Simulation summary

At the PBE+D3(BJ) level, a neutral Ga vacancy in wurtzite GaN (space group P63mc) (36-atom cell) shows a maximum local spin moment of 0.594 μ_B.
At the PBEsol level, a neutral Bi-site vacancy in alpha-NaFeO2-type KBiS2 (calculated in a cell of 28 atoms) (remark: doubtful: the moment doesn't fit the electron count, so bands are partly filled on this k-mesh) shows a total magnetic moment per cell of 2.761 μ_B and a maximum local spin moment of 0.142 μ_B.
According to PBEsol, tetragonal ScTaPd6 (space group No. 123) (remark: doubtful) has an electronic density of states near the Fermi level (within about 0.4 eV) of 0.208 states/eV per atom.
At the r2SCAN level, a neutral Zr-on-Hf antisite (site 1 of 2) in Hf3ZrO8 (space group Pmm2) (48-atom cell, from the pure elements) shows a defect formation energy of 0.1 eV.
According to MACE-MPA-0+D3(BJ) (machine-learned potential), tetragonal Y2Sc2InN5 (space group No. 107) has a mean atomic volume of 13 A^3/atom.
At the PBEsol level, ZrTiNiSi3 (space group Amm2) shows a heat of formation of -0.6 eV per atom.
At the PET-OMAD-S (machine-learned potential) level, cubic Sn7Ge (space group No. 215) shows a mean atomic volume of 33 A^3/atom.
At the PBE level, a Si-on-Ge substitution in tetragonal CeCu2Ge2 (space group No. 139) (1 in every 10 substituted) shows a unit-cell edge length a of 4.156 angstrom, a c of 10.18 angstrom, an average nearest-neighbor distance at the 5-coordinate dopant site of 2.388 angstrom and a change in average atomic volume of -0.754 %.
According to PBE, the (001) surface of MnP-type NiSi (space group Pnma) (11.2 Å film) has a surface energy σ of 1.8 J/m^2.
At the PBE level, a (100)-oriented surface of monoclinic Zr4PtZn (space group No. 12) (16.1 Å slab) (remark: doubtful: the cell's symmetry or starting geometry may have kept it from a lower structure) shows an electronic density of states near the Fermi level (within about 0.2 eV) of 1.092 states/eV per atom.
At the PBEsol level, a (001)-oriented surface of zincospiroffite (Zn2Te3O8) (11.5 Å slab) shows an ionization potential of 5.8 eV.
According to PBE, an Ag-on-Mg substitution (10-fold site) in rhombohedral Mg4GaBi (space group No. 166) (1 in every 16 substituted) (remark: doubtful: it includes the strain energy of another functional's geometry) has an energy of substitution of 0.1 eV.
According to MACE-MPA-0 (machine-learned potential), a neutral S vacancy (next to 1 Mo and 2 Ta) in a sheet of TaWMoS6 (27-atom cell, from the pure elements) has a defect formation energy of 2.4 eV.
According to r2SCAN+D4, a (0001)-oriented surface of trigonal Ag2In3 (space group No. 164) (11.7 Å slab) (remark: doubtful) has an electronic density of states near the Fermi level (within about 0.2 eV) of 0.485 states/eV per atom.
According to PBE, neutral H in an interstitial position in monoclinic Ge3Sn3N8 (space group No. 5) (calculated in a cell of 28 atoms) has a computed largest E_g near the Fermi energy of 0.574 eV and a computed gap between the highest occupied and lowest unoccupied levels of 0.000 eV.
Experimentally, Cs2TeCl6 (Fm-3m) has an optical gap of 3.15 eV (powder, 300 K, UV-vis absorption). According to HSE06, vacancy-ordered double perovskite Cs2TeCl6 (space group No. 225) has a computed E_g of 3.5 eV.
At the revPBE level, a (11-20)-oriented surface of trigonal Cd3SSeTe (space group No. 156) (4.3 Å slab) shows an electron affinity χ of 3.2 eV.
At the PBE level, a neutral N-site vacancy (site 1 of 4) in orthorhombic Hf2ZrTiN4 (space group No. 25) (calculated in a cell of 32 atoms) shows an electronic density of states near the Fermi level (within about 0.4 eV) of 0.379 states/eV per atom.
Experimentally, Cu3BiS3 (P212121) has a formation enthalpy of -209.9 kJ/mol (powder, 298 K, EMF with solid electrolyte). At the revPBE+D3(BJ) level, wittichenite (Cu3BiS3) (remark: doubtful: it includes the strain energy of another functional's geometry) shows a heat of formation of -0.2 eV per atom.
According to PET-MAD-S 1.6+D3(BJ) (machine-learned potential), cubic Cd4TeSe3 (space group No. 215) has a G_Hill of 14.21 GPa, a polycrystalline Young's modulus (Hill) of 38.69 GPa, an excess enthalpy over a mechanical mixture of F-43m CdTe and F-43m CdSe of 10.95 meV per atom, a ν_H of 0.362, a polycrystalline P-wave velocity of 3.404 km s⁻¹ and a polycrystalline transverse sound velocity of 1.585 km s⁻¹.
According to PBE, a Br-on-Se substitution in a sheet of Al2SeS (1 in every 9 substituted) (remark: doubtful) has a total magnetic moment per cell of 1 μ_B.
According to PBE0@PBE, a neutral Se antisite on the Te site (site 1 of 2) in trigonal W3MoSe6Te2 (space group No. 156) (calculated in a cell of 36 atoms) has a computed largest E_g near the Fermi energy of 1.607 eV and a computed gap between the highest occupied and lowest unoccupied levels of 1.607 eV.
At the LDA level, monoclinic Ge2SiN4 (space group No. 11) shows a unit-cell edge length a of 7.853 angstrom, a unit-cell edge length b of 3.013 angstrom, a c of 7.884 angstrom, a D_calc of 4.693 g/cm^3, a mean nearest-neighbour (NN) spacing of 1.772 angstrom and an angle β between the conventional lattice vectors a and c of 119.5 °.
According to GFN1-xTB (tight binding), cubic SiSn (space group No. 216) has a highest phonon frequency at q = 0 for the cell used in the calculation of 360.5 cm-1.
In the lab, the (111) surface of CaF2 (Fm-3m) shows a surface energy of 0.45 J/m² (single crystal, (111) face, low temperature, cleavage). At the PBE level, a (111)-oriented surface of fluorite CaF2 (15.9 Å slab) shows a surface energy σ of 0.4 J/m^2.
In experiments on IrTe2 (P-3m1), the work function is 5.3 eV (single crystal, (001) face, 298 K, photoemission secondary-electron edge). According to optB88-vdW, a (001)-oriented surface of monoclinic IrTe2 (space group No. 12) (9.0 Å slab) has a workfunction of 4.6 eV.
According to r2SCAN, a Ni-on-Ru substitution in rhombohedral RuIr (space group No. 166) (1 in every 16 substituted) has a unit-cell edge length a of 2.695 angstrom, a c of 13.22 angstrom, an average nearest-neighbor distance at the 12-coordinate dopant site of 2.690 angstrom and a change in average atomic volume of -0.516 %.
At the PW91 level, a neutral F-site vacancy in cubic Cs2PtF6 (space group No. 225) (calculated in a cell of 36 atoms) shows a total magnetic moment per cell of 1 μ_B and a maximum local spin moment of 0.645 μ_B.
According to rev-vdW-DF2, tetragonal LaSnPb2 (space group No. 123) (remark: doubtful) has an electronic density of states near the Fermi level (within about 0.4 eV) of 0.551 states/eV per atom.
At the LDA level, a neutral S vacancy in MoSSe (space group P-6m2) (24-atom cell, from the pure elements) (remark: doubtful: it includes the strain energy of another functional's geometry) shows a defect formation energy of 3.7 eV.
According to WC, Fe (space group Fm-3m) (remark: doubtful) has an electronic density of states near the Fermi level (within about 0.2 eV) of 1.645 states/eV per atom and a Fermi-surface average of v_F of 3.699 10⁵ m/s.
According to PBE+D3(BJ), a two-dimensional structure of trigonal ZrSSe (space group No. 156) (layer number N = 1) has a mean nearest-neighbour (NN) spacing of 2.604 angstrom, a height difference Δz between the highest and lowest atoms of 3.050 angstrom and a unit-cell edge length a of 3.702 angstrom.